{"compound": "Pb4Ti2Sb2O13", "space_group": "Imm2", "system": "-0.75% biaxial strain in the (100) plane", "method": "PBE", "remark": "doubtful", "harmonic average of the effective mass of holes over crystal directions [m0]": 0.880}
{"compound": "cubic ordered Ga0.25In0.75N", "space_group": "P-43m", "method": "PBE", "remark": "doubtful: the gap is so narrow that the bands may be crossed or inverted", "calculated lowest direct bandgap [eV]": 0.038}
{"compound": "cubic KO4Cl", "space_group": "F-43m", "observed": "volume = 17.37 Å³/atom (diffraction)", "method": "PBE", "atomic volume [Å³ per atom]": 18.5}
{"compound": "rock-salt TaC", "space_group": "Fm-3m", "observed": "Debye temperature = 459 K (NaCl type, 298 K, diffraction, X-ray Debye-Waller factors)", "method": "PET-OMat-S (machine-learned potential)", "polycrystalline longitudinal sound velocity [km s⁻¹]": 6.270, "transverse wave speed cT in a polycrystalline solid [km s⁻¹]": 3.537, "elastic Debye temperature θD [K]": 523.2}
{"compound": "Ti2SiGe", "space_group": "Pmmm", "system": "-1.5% biaxial strain in the (001) plane", "method": "PET-MAD-S 1.6 (machine-learned potential)", "atomic volume [Å³ per atom]": 14.9}
{"compound": "cubic ScAg3C", "space_group": "Pm-3m", "method": "LDA", "unit-cell parameter a [Å]": 4.257, "mass per unit volume [g/cm³]": 8.193, "mean nearest-neighbour distance [Å]": 2.305}
{"compound": "rhombohedral CdZn2Sc2O6", "space_group": "R3m", "method": "PBEsol", "remark": "doubtful: it includes the strain energy of another functional's geometry", "formation energy [eV atom⁻¹]": -2.30}
{"compound": "beta-ZrNCl", "system": "-4.5% biaxial strain in (0001), no Poisson relaxation", "method": "PET-OMat-S+D3(BJ) (machine-learned potential)", "energy relative to the unstrained structure [meV/atom]": 63.51, "average in-plane normal stress (+ tensile, − compressive) [GPa]": -14.76}
{"compound": "cubic Na3SbS4", "system": "pressure: 0.5 GPa", "method": "r2SCAN", "calculated band-gap energy [eV]": 2.40}
{"compound": "orthorhombic ordered TaW0.5Mo0.5Se4", "space_group": "Pmm2", "system": "under biaxial strain of +3.6% in the (010) plane", "method": "r²SCAN+rVV10", "atomic volume [Å³ per atom]": 22.8}
{"compound": "CuPt-ordered Ga0.5Al0.5As", "space_group": "R3m", "system": "uniaxial strain ε = +2.4% along [0001]", "method": "PBEsol", "strain averaged over the two transverse directions [%]": -0.466}
{"compound": "cubic ZrO2", "space_group": "Fm-3m", "observed": "band gap = 5.8 eV (cubic fluorite, indirect)", "method": "HSE06@PBE", "calculated band-gap energy [eV]": 5.41}
{"compound": "WReS3Se", "system": "free-standing 2D crystal", "method": "r2SCAN", "remark": "doubtful: it includes the strain energy of another functional's geometry", "formation energy [eV atom⁻¹]": -0.56}
{"compound": "SbCoO2S", "space_group": "Pmm2", "system": "at 4.5 GPa", "method": "rev-vdW-DF2", "unit-cell parameter a [Å]": 3.467, "lattice parameter b [Å]": 4.159, "lattice parameter c [Å]": 4.753, "mass per unit volume [g/cm³]": 5.931, "mean nearest-neighbour distance [Å]": 2.015, "average distance from the Sb site to its 8 nearest neighbors [Å]": 2.641}
{"compound": "trigonal NaInB2C2", "space_group": "P-3m1", "system": "pressure: 6 GPa", "method": "PBEsol", "ΔV/V0 [%]": -4.750}
{"compound": "h-BN", "space_group": "P6_3/mmc", "system": "+1.5% uniaxial deformation along [1-100], cell otherwise fixed", "method": "GFN1-xTB (tight binding)", "energy relative to the unstrained structure [meV/atom]": 5.281, "σ (uniaxial, tension positive) [GPa]": 12.14}
{"compound": "CdBiSe2Cl", "system": "free-standing 2D crystal", "method": "HSE06@PBE", "calculated lowest direct bandgap [eV]": 1.461}
{"compound": "WSe2", "system": "free-standing 2D crystal", "method": "SCAN", "EA [eV]": 3.62}
{"compound": "ZnSe", "space_group": "P63mc", "system": "on the lattice of ZnS", "observed": "unstrained ZnSe (wurtzite, P63mc): band gap = 2.8 eV", "method": "HSE06@PBE", "calculated band-gap energy [eV]": 3.12}
{"compound": "rhombohedral ordered In0.8Ga0.2Sb0.4As0.6", "space_group": "R3m", "method": "PET-OMat-S (machine-learned potential)", "remark": "without LO-TO splitting", "top zone-centre optical mode [cm-1]": 232}
{"compound": "K4InTaCl12", "space_group": "R-3m", "system": "-3% biaxial strain in the (0001) plane", "method": "HSE06@PBE", "calculated band-gap energy [eV]": 2.94}
{"compound": "Ge2Ta2O7", "space_group": "Fd-3m", "method": "MACE-MPA-0 (machine-learned potential)", "polycrystalline longitudinal sound velocity [km s⁻¹]": 5.984, "transverse wave speed cT in a polycrystalline solid [km s⁻¹]": 3.355, "elastic Debye temperature θD [K]": 470.3}
{"compound": "monoclinic SnGe5Se2Te4", "space_group": "Cm", "method": "LDA", "harmonic average of the effective mass of holes over crystal directions [m0]": 0.144}
{"compound": "Mo2O3S3", "space_group": "C2/m", "system": "at 7.5 GPa", "method": "PBE", "density of states N(E) averaged over approximately EF ± 0.2 eV [states/eV per atom]": 0.315}
{"compound": "cubic SrF2", "method": "HSE06", "calculated lowest direct bandgap [eV]": 8.895}
{"compound": "ordered InSe0.5S0.5", "system": "free-standing 2D crystal, ε_biax = +1.2% in plane", "method": "PBE", "remark": "doubtful", "ionization potential [eV]": 6.32}
{"compound": "trigonal TiO2", "space_group": "P3_221", "system": "under biaxial strain of -1.2% in the (11-20) plane", "observed": "TiO2 (TiO2(B)): band gap = 3.0 eV (n-type)", "method": "GFN1-xTB (tight binding)", "calculated band-gap energy [eV]": 3.16}
{"compound": "rock-salt CsF", "space_group": "Fm-3m", "observed": "band gap = 10.0 eV", "method": "GW (G0W0 from PBE)", "calculated band-gap energy [eV]": 8.25}
{"compound": "SnZnSSe", "system": "free-standing 2D crystal", "method": "LAK", "remark": "doubtful", "ionization potential [eV]": 4.88}
{"compound": "monoclinic ordered KSn0.5Ge0.5O2", "space_group": "C2", "method": "HSE06", "calculated lowest direct bandgap [eV]": 3.737}
{"compound": "HfSi5N8", "space_group": "Pm", "method": "WC", "calculated lowest direct bandgap [eV]": 2.949}
{"compound": "cubic perovskite CsCaBr3", "observed": "a = 5.69 Å; CsCaBr3 (Pm-3m): density = 3.72 g/cm³ (Eu2+-doped)", "method": "PBE", "mass per unit volume [g/cm³]": 3.567, "mean nearest-neighbour distance [Å]": 3.124, "unit-cell parameter a [Å]": 5.770, "average distance from the Ca site to its 6 nearest neighbors [Å]": 2.885}